Computed values

HSE run on NpO2 (Fm-3m), tantalum substitutional on neptunium, sublattice concentration 1/8 finished: calculated largest spacing between adjacent energy levels near the Fermi level = 2.046 eV, calculated highest occupied to lowest unoccupied eigenvalue gap = 0.236 eV, net μ_spin per cell = 22 μ_B, largest single-site spin moment (m_max) = 3.201 μ_B [experimental value: NpO2 (Fm-3m): optical gap 2.85 eV (give or take 0.1, at room temperature, by optical absorption, on an epitaxial film)]
HSE run on SnSiGe2 (P-4m2), lead substitutional on silicon (site 2 of 2), sublattice concentration 1/6 finished: calculated largest spacing between adjacent energy levels near the Fermi level = 0.424 eV, calculated highest occupied to lowest unoccupied eigenvalue gap = 0.424 eV
HSE run on AlB2N3 (P-4m2) finished: calculated largest spacing between adjacent energy levels near the Fermi level = 3.576 eV, calculated highest occupied to lowest unoccupied eigenvalue gap = 3.576 eV
DD-RSH-CAM run on VBa2PO7 (Cm) finished: calculated largest spacing between adjacent energy levels near the Fermi level = 7.575 eV, calculated highest occupied to lowest unoccupied eigenvalue gap = 7.575 eV
HSE run on SnHfZn4O8 (P2/m), neutral oxygen-site vacancy (next to 1 Hf and 2 Zn), 28 atoms/cell finished: calculated largest spacing between adjacent energy levels near the Fermi level = 1.878 eV, calculated highest occupied to lowest unoccupied eigenvalue gap = 1.878 eV
HSE run on Cd4HgS2Se3 (P1) finished: calculated largest spacing between adjacent energy levels near the Fermi level = 1.281 eV, calculated highest occupied to lowest unoccupied eigenvalue gap = 1.281 eV
BLYP run on Zn6MgO7 (R3m) finished: calculated largest spacing between adjacent energy levels near the Fermi level = 1.067 eV, calculated highest occupied to lowest unoccupied eigenvalue gap = 1.067 eV
r²SCAN run on MgGaAlO4 (Cm), neutral Al vacancy (6-fold site), 28-atom cell finished: calculated largest spacing between adjacent energy levels near the Fermi level = 3.091 eV, calculated highest occupied to lowest unoccupied eigenvalue gap = 0.000 eV
r²SCAN run on h-WO3 (P6/mmm), tellurium substitutional on tungsten, sublattice concentration 1/6 finished: calculated largest spacing between adjacent energy levels near the Fermi level = 1.027 eV, calculated highest occupied to lowest unoccupied eigenvalue gap = 1.027 eV [experimental value: WO3 (P6/mmm): band gap 2.81 eV (nanostructure, UV-vis diffuse reflectance)]
LDA run on ZnSiN2 (R3m) finished: calculated largest spacing between adjacent energy levels near the Fermi level = 1.030 eV, calculated highest occupied to lowest unoccupied eigenvalue gap = 1.030 eV
HSE run on grossite (Al4CaO7), germanium substitutional on oxygen (site 1 of 4), sublattice concentration 1/28 finished: calculated largest spacing between adjacent energy levels near the Fermi level = 2.558 eV, calculated highest occupied to lowest unoccupied eigenvalue gap = 2.558 eV
DD-r²SCANH run on beta-cristobalite SiO2 (I-42d) finished: calculated largest spacing between adjacent energy levels near the Fermi level = 10.74 eV, calculated highest occupied to lowest unoccupied eigenvalue gap = 10.74 eV [experimental value: SiO2 (quartz, P3121): band gap 9.0 eV (approximate)]
GW (G₀W₀@r²SCAN) run on Hf3GeO8 (I-42m), Si substituting for Ge, 1 in 4 finished: calculated largest spacing between adjacent energy levels near the Fermi level = 6.476 eV, calculated highest occupied to lowest unoccupied eigenvalue gap = 6.476 eV
MS0 run on alpha-SrSiO3 (C2/c) finished: calculated largest spacing between adjacent energy levels near the Fermi level = 5.348 eV, calculated highest occupied to lowest unoccupied eigenvalue gap = 5.348 eV
r²SCAN run on stannite SnZnAg2S4, iron substitutional on tin, sublattice concentration 1/4 finished: calculated largest spacing between adjacent energy levels near the Fermi level = 0.501 eV, calculated highest occupied to lowest unoccupied eigenvalue gap = 0.000 eV
HSE run on CsYZnTe3 (Cmcm), Hf substituting for Y, 1 in 6 finished: calculated largest spacing between adjacent energy levels near the Fermi level = 1.422 eV, calculated highest occupied to lowest unoccupied eigenvalue gap = 0.571 eV, net μ_spin per cell = 1 μ_B, largest single-site spin moment (m_max) = 0.630 μ_B
M06-SX run on Mg3Cd2HgS6 (P3m1), Au substituting for Hg, 1 in 4 (remark: doubtful) finished: calculated largest spacing between adjacent energy levels near the Fermi level = 1.627 eV, net μ_spin per cell = 0.000 μ_B, largest single-site spin moment (m_max) = 0.000 μ_B
DD-PBE0+SOC run on Ga5InP6 (Pmm2), aluminum substitutional on gallium (site 1 of 3), with 3.33% aluminum (remark: doubtful: differences from other cells or methods may come from unequal k-meshes, smearings or other settings) finished: calculated largest spacing between adjacent energy levels near the Fermi level = 2.028 eV, calculated highest occupied to lowest unoccupied eigenvalue gap = 2.028 eV
HSE run on FeLa2LiO6 (R-3), silicon substitutional on iron, sublattice concentration 1/4 (remark: not the ground state) finished: calculated largest spacing between adjacent energy levels near the Fermi level = 1.913 eV, calculated highest occupied to lowest unoccupied eigenvalue gap = 0.613 eV, net μ_spin per cell = 10 μ_B, largest single-site spin moment (m_max) = 2.704 μ_B
DSH run on CaSr2O3 (P-3m1) finished: calculated largest spacing between adjacent energy levels near the Fermi level = 6.534 eV, calculated highest occupied to lowest unoccupied eigenvalue gap = 6.534 eV
GGA-PBEsol run on La3SeO3 (R-3), nitrogen substitutional on oxygen, with 4.17% nitrogen (remark: doubtful: the cells may be in different spin or electronic states, so their differences needn't come from the stated change) finished: calculated largest spacing between adjacent energy levels near the Fermi level = 1.695 eV, calculated highest occupied to lowest unoccupied eigenvalue gap = 0.000 eV
vdW-DF3-opt2 run on β-CaB2H8 (P42/m), neutral interstitial lithium, 44 atoms/cell finished: calculated largest spacing between adjacent energy levels near the Fermi level = 4.785 eV, calculated highest occupied to lowest unoccupied eigenvalue gap = 0.000 eV
HSE run on rutile-type NiF2, antimony substitutional on nickel, sublattice concentration 1/8 finished: calculated largest spacing between adjacent energy levels near the Fermi level = 3.537 eV, net μ_spin per cell = 3 μ_B, largest single-site spin moment (m_max) = 1.806 μ_B [experimental value: undoped NiF2 (P42/mnm): band gap 9.0 eV]
DD-RSH-CAM run on RbScS2O8 (P-3), neutral H interstitial, 36-atom cell (remark: doubtful: the cells may differ in a second way, such as a distortion that only some of them made, so their differences needn't come from the stated change) finished: calculated largest spacing between adjacent energy levels near the Fermi level = 9.078 eV, calculated highest occupied to lowest unoccupied eigenvalue gap = 9.078 eV
HSE run on NiCa2Te4O10Cl2 (P-1) finished: calculated largest spacing between adjacent energy levels near the Fermi level = 4.456 eV, calculated highest occupied to lowest unoccupied eigenvalue gap = 4.456 eV, largest single-site spin moment (m_max) = 1.719 μ_B
rev-vdW-DF2 run on GeSb4S7 (P21/m), silver substitutional on germanium, sublattice concentration 1/4 finished: calculated largest spacing between adjacent energy levels near the Fermi level = 1.074 eV, calculated highest occupied to lowest unoccupied eigenvalue gap = 0.000 eV
HISS run on GaInN2 (Amm2), neutral gallium-site vacancy (site 1 of 2), 32 atoms/cell finished: calculated largest spacing between adjacent energy levels near the Fermi level = 1.222 eV, calculated highest occupied to lowest unoccupied eigenvalue gap = 1.222 eV, net μ_spin per cell = 3 μ_B, largest single-site spin moment (m_max) = 0.739 μ_B [experimental value: In0.5Ga0.5N (alloy, wurtzite, P63mc): band gap 1.75 eV (film, 295 K, optical absorption)]
HSE run on Ge3Si (Pmma), lead substitutional on germanium (site 3 of 3), sublattice concentration 1/24 finished: calculated largest spacing between adjacent energy levels near the Fermi level = 0.757 eV, calculated highest occupied to lowest unoccupied eigenvalue gap = 0.757 eV
r²SCANh run on VNbO5 (Pnma), zirconium substitutional on niobium, sublattice concentration 1/4 finished: calculated largest spacing between adjacent energy levels near the Fermi level = 1.732 eV, calculated highest occupied to lowest unoccupied eigenvalue gap = 0.000 eV, largest single-site spin moment (m_max) = 0.239 μ_B
DD-RSH-CAM run on alpha-TeO2 (P41212) finished: calculated largest spacing between adjacent energy levels near the Fermi level = 4.884 eV, calculated highest occupied to lowest unoccupied eigenvalue gap = 4.884 eV [experimental value: optical gap 3.75 eV (α)]
optPBE-vdW run on VNICl3, sulfur substitutional on chlorine (site 3 of 3) in a sheet, with 8.33% sulfur (remark: doubtful) finished: calculated largest spacing between adjacent energy levels near the Fermi level = 0.644 eV
r²SCAN run on AuCs4Br3 (Cmmm), neutral bromine-on-gold antisite defect, 32 atoms/cell finished: calculated largest spacing between adjacent energy levels near the Fermi level = 3.896 eV, calculated highest occupied to lowest unoccupied eigenvalue gap = 3.896 eV